Simulation summary

LaRh3O6 [C2/m]
functional: r2SCAN
mean atomic volume: 13.4 Å3/atom

barium platinate [P6_3/mmc]
functional: r2SCAN
mean atomic volume: 14.1 Å3/atom

MgHf3N4 [I4/mmm]
functional: r2SCAN
mean atomic volume: 11.3 Å3/atom

TaReC [P4/nmm]
functional: r2SCAN
mean atomic volume: 12.4 Å3/atom

BaYCuSe3 [Cmcm]
functional: r2SCAN
mean atomic volume: 25.9 Å3/atom

ScHf2N2 [Immm]
functional: r2SCAN
mean atomic volume: 14.0 Å3/atom

Hf15Ti7WMoO48 [Cmm2]
functional: r2SCANh
mean atomic volume: 11.8 Å3/atom

LaMgAl3C2N2 [C2/m]
functional: r2SCAN
mean atomic volume: 12.6 Å3/atom

Ba3HgMn4(SO4)8 [P1]
functional: r2SCAN+U
mean atomic volume: 14.0 Å3/atom

Pt4Ag3Au5 [P-62m]
functional: PBEsol
mean atomic volume: 16.2 Å3/atom

anatase hafnium(IV) oxide [I4_1/amd]
functional: HSE06
mean atomic volume: 14.0 Å3/atom
measured: HfO2 (P21/c): volume = 11.53 Å³/atom (diffraction)

wurtzite magnesium telluride [P6_3mc]
functional: r2SCAN+rVV10
mean atomic volume: 33.4 Å3/atom
measured: volume = 33.00 Å³/atom (diffraction)

Lu2YC [Immm], spin polarization neglected
functional: r2SCAN+D4
mean atomic volume: 23.5 Å3/atom

Y2Hf2N3 [R-3m]
functional: r2SCAN
mean atomic volume: 15.0 Å3/atom

Cu13O7 [C2/c]
functional: r2SCAN+U+rVV10
mean atomic volume: 12.6 Å3/atom

Sc13NbGe7Se7 [R3]
functional: HSE06
mean atomic volume: 20.6 Å3/atom